DFT results

According to WC, rhombohedral Mg1 O6 V2 Zr1 [R3] (spin-restricted) has a calculated E_gap of 0.00 eV. According to DFT (r2SCAN), rhombohedral Co3 Pd1 Pt1 [R3m] (↑↓↑↓ spin stacking of (11-20) planes) has a calculated E_gap of 0.00 eV. At the SCAN+rVV10 level, trigonal Cr2 Nb1 Te6 [P-31m] (remark: not the ground state) shows a calculated E_gap of 0.00 eV. At the SOGGA11 level, hexagonal Fe1 Zn3 Zr2 [P6_3/mmc] shows a calculated E_gap of 0.00 eV. According to rev-vdW-DF2, trigonal Se3 Sn3 Te5 V1 [P3m1] has a calculated E_gap of 0.00 eV. Experimentally, KAuPSe3 (C2/m) has a band gap of 1.93 eV (powder, 295 K, diffuse reflectance absorption edge). According to hybrid DFT (HSE06), KAuPSe3 [C2/m] has a calculated E_gap of 2.05 eV. At the DFT (r2SCAN) level, triclinic Ag4 S6 Se1 Te1 Tl4 [P1] shows a calculated E_gap of 0.00 eV. At the DFT (r2SCAN) level, tetragonal ordered MnAl0.5In0.5 [P4/mmm] shows a calculated E_gap of 0.00 eV. At the hybrid DFT (HSE06) level, orthorhombic C1 N3 Nb4 Ru4 [Amm2] shows a calculated E_gap of 0.00 eV. At the PBEsol+DMFT level, Cs4CrTe4 [I-42m] shows a calculated E_gap of 0.35 eV. At the hybrid DFT (HSE06) level, BaBi2Al2O7 [R32] (-3% uniaxial strain along [0001], other dimensions held) shows a calculated E_gap of 4.54 eV. At the r2SCAN+D3(BJ) level, In7GaSe4S4 [P3m1] shows a calculated E_gap of 0.98 eV. At the hybrid DFT (HSE06) level, rhombohedral Bi1 Mg2 O6 Sb1 [R-3] shows a calculated E_gap of 4.05 eV. According to PBE0-1/3, monoclinic As2 Na1 O7 Sc1 [C2] (+1% equibiaxial strain in (001)) has a calculated E_gap of 7.38 eV. At the hybrid DFT (HSE06) level, rhombohedral Co1 Mn3 Si2 V2 [R3m] (remark: doubtful) shows a calculated E_gap of 0.70 eV. At the SCAN level, AgTlVF6 [F-43m] shows a calculated E_gap of 0.00 eV. According to DFT-PBEsol, tetragonal Al5 Rh2 Ta1 [I4/mmm] (under 6 GPa) has a calculated E_gap of 0.00 eV. According to DFT (r2SCAN), orthorhombic Li1 O3 [Imm2] has a calculated E_gap of 0.00 eV. At the HISS level, orthorhombic B1 Dy1 P1 Ru2 [Cmcm] shows a calculated E_gap of 0.00 eV. According to hybrid DFT (HSE06), orthorhombic Al1 O4 W1 [Pmmm] has a calculated E_gap of 0.00 eV. According to optB88-vdW, C23H12F3NO6Se4 [P-1] (on the lattice of C23H12F3NO6S4) has a calculated E_gap of 0.94 eV. At the DD-PBE0 level, monoclinic Cl1 I1 Pb1 [C2/m] shows a calculated E_gap of 3.70 eV. Experimentally, SrCuO2 (Cmcm) has an optical gap of 1.42 eV (roughly, for light polarised along the Cu–O chains, at 300 K, by optical absorption and photoreflectance, on a single crystal). At the hybrid DFT (HSE06) level, tetragonal SrCuO2 (uniaxial [001] strain of +1.5%) shows a calculated E_gap of 0.00 eV. At the hybrid DFT (HSE06) level, SnGeSi8 [Imm2] shows a calculated E_gap of 0.83 eV. According to hybrid DFT (HSE06), monoclinic Hf1 Se1 Ta1 Te3 [Pm] (+2% equibiaxial strain in (001)) has a calculated E_gap of 0.00 eV. At the r2SCAN+rVV10 level, TiMnAu6 [C2/m] shows a calculated E_gap of 0.00 eV. According to DFT (r2SCAN), monoclinic Ni1 S4 Ti2 [C2/m] has a calculated E_gap of 0.00 eV. At the DFT-PBEsol level, trigonal Cl6 Cu1 In1 Ti1 [P312] (-1.5% equibiaxial strain in (0001)) shows a calculated E_gap of 0.20 eV. As measured, YAl2 (Fd-3m) has a band gap of 0 eV (a metal, no gap). At the DFT-PBEsol level, cubic Laves phase YAl2 shows a calculated E_gap of 0.00 eV. At the rev-vdW-DF2 level, trigonal As2 Cu1 Ga1 Se6 [P-31c] (at the lattice parameters of CuGaP2Se6) shows a calculated E_gap of 0.00 eV. According to M06-SX, α-Na2CO3 (-1% equibiaxial strain in (0001)) has a calculated E_gap of 5.27 eV. According to DFT (r2SCAN), monoclinic Co3 Fe1 Pd1 [P2_1/m] has a calculated E_gap of 0.00 eV.